{"formula": "(010) monoclinic In4NP2As surface", "sg": "Cm", "case": "6.0 Å film", "xc": "DFT-HSE06", "theoretical smallest direct gap [eV]": 1.445}
{"formula": "akimotoite (magnesium metasilicate)", "case": "Ga dopant on a Si site (Ga_Si), 1 in 8", "xc": "rVV10", "remark": "doubtful: it includes the strain energy of another functional's geometry", "substitution energy E_sub [eV]": 4.67}
{"formula": "trigonal palladium(II) hexafluoropalladate(IV) (PdF3)", "sg": "P321", "xc": "DFT-HSE06", "remark": "doubtful: it includes the strain energy of another functional's geometry", "ΔHf [eV atom⁻¹]": -1.23, "experiment": "PdF3 (R-3): formation enthalpy = -482 kJ/mol"}
{"formula": "rhombohedral KInCl3", "sg": "R3", "xc": "DFT-PBEsol", "relative permittivity εr (electronic contribution, averaged over directions)": 3.542, "isotropically averaged refractive index n(λ → ∞)": 1.882}
{"formula": "wurtzite MgTe", "sg": "P63mc", "case": "Rh substituting for Mg, 1 in 18", "xc": "DFT-PBEsol", "substitution energy E_sub [eV]": 3.45}
{"formula": "beta-quartz GeO2", "sg": "P6222", "xc": "HSE06@PBE", "theoretical energy gap [eV]": 5.19, "experiment": "GeO2 (rutile, P42/mnm): band gap = 4.68 eV (10 K, optical absorption)"}
{"formula": "(10-10) trigonal CoPt2Ni3 surface", "sg": "P-3m1", "case": "4.6 Å film", "xc": "DFT (LDA)", "net magnetic moment μ [μB/atom]": 0.81}
{"formula": "L12 ZrAl3", "sg": "Pm-3m", "case": "Lu substituting for Zr, 1 in 8", "xc": "DFT-r2SCAN", "density of states N(E) averaged over approximately EF ± 0.4 eV [states/eV per atom]": 0.387}
{"formula": "orthorhombic MoPb3O8", "sg": "Immm", "xc": "SCAN+rVV10", "remark": "doubtful: it includes the strain energy of another functional's geometry", "energy of mixing ΔE_mix (reference states: PbO2 and MoO2, both in space group P42/mnm) [meV per atom]": -68.72}
{"formula": "trigonal Ba3SrNb2O9", "sg": "P-3m1", "case": "Na dopant on a Ba site (Na_Ba) (12-fold site), 1 in 9", "xc": "DFT-r2SCAN", "cell spin magnetic moment [μ_B]": 1, "maximum local spin moment [μ_B]": 0.146}
{"formula": "TaIrAl", "sg": "P-62m", "case": "neutral Al-on-Ta antisite, 27-atom cell, from the pure elements", "xc": "DFT-r2SCAN", "formation enthalpy [eV]": -0.12}
{"formula": "tetragonal ZrGaSe", "sg": "P4/nmm", "case": "I dopant on a Se site (I_Se), 1 in 8", "xc": "DFT-HSE06", "substitution energy E_sub [eV]": 1.57}
{"formula": "V8Al3Ga", "sg": "Immm", "xc": "DFT-r2SCAN", "crystal density [g cm⁻³]": 5.536, "average nearest-neighbour interatomic distance [Å]": 2.550, "a [Å]": 4.405, "b [Å]": 8.627, "lattice parameter c [Å]": 8.811, "mean Ga–neighbor distance (10 nearest neighbors) [Å]": 2.697}
{"formula": "Cd4ZnS4Te", "sg": "Imm2", "case": "(100) surface, 8.3 Å film", "xc": "r2SCAN+rVV10", "E_vac − E_VBM [eV]": 5.35}
{"formula": "(101) tetragonal Hf5Ru4In surface", "sg": "P4/mmm", "case": "9.4 Å film", "xc": "MS-PBEl", "density of states N(E) averaged over approximately EF ± 0.2 eV [states/eV per atom]": 0.703}
{"formula": "Ag2HfCl6", "case": "sheet", "xc": "HSE12", "electron affinity (EA) [eV]": 3.66}